First-principles data

DFT-PBEsol gives MoO3Y in Pnma, orthorhombic (remark: not the ground state) a computed E_gap of 0.00 eV.
DFT-r2SCAN predicts that AsSc4Se3 in Cmmm, orthorhombic (+1% biaxial strain in the (001) plane) has a computed E_gap of 0.00 eV.
rSCAN gives Ag2NiO4Pt in P2/m, monoclinic (+1.5% uniaxial strain along [010]) a computed E_gap of 0.50 eV.
DFT-r2SCAN gives BaCu2O2 in I4_1/amd, tetragonal (at 9 GPa) a computed E_gap of 1.74 eV.
WC predicts that In2ZnHfN4 in Pm has a computed E_gap of 0.55 eV.
DD-PBE0 predicts that MgSe2Zn in P-4m2, tetragonal has a computed E_gap of 2.98 eV.
PBEsol+DMFT predicts that Al2BiNi3 in P-6m2, hexagonal has a computed E_gap of 0.00 eV.
WC predicts that BaZnAlSi2 in I-4m2 has a computed E_gap of 0.00 eV.
DFT-HSE06 predicts that defect chalcopyrite Al2CdSe4 (on the lattice of MgAl2Se4) has a computed E_gap of 3.14 eV. Experimentally, unstrained Al2CdSe4 (I-4) has a band gap of 3.08 eV (13 K, optical energy gap).
optB88-vdW predicts that MoNi2 in Cmcm, orthorhombic has a computed E_gap of 0.00 eV.
r2SCAN0 gives GaS4SrTl in P4/nbm, tetragonal a computed E_gap of 3.67 eV.
RS-DDH gives LiO in P42/mnm (at 12 GPa) a computed E_gap of 7.66 eV. Measurements on LiO (P63/mmc) at ambient pressure find an optical gap of 3.0 eV (powder, 295 K, UV/Vis diffuse reflectance).
DFT-HSE06 gives delta-CW (+3% biaxial strain in the (11-20) plane, other dimensions held) a computed E_gap of 0.00 eV. In experiments on unstrained CW (P-6m2), the band gap is 0 eV (a metal, no gap).
PBE0 predicts that Cs4H4TeS3 in Cm has a computed E_gap of 3.02 eV.
MS2 predicts that elpasolite Cl6Cs2LiLu has a computed E_gap of 5.73 eV.
DFT-PBEsol gives Al6AsP5 in P-4m2, tetragonal (-1.6% uniaxial strain along [001]) a computed E_gap of 1.26 eV.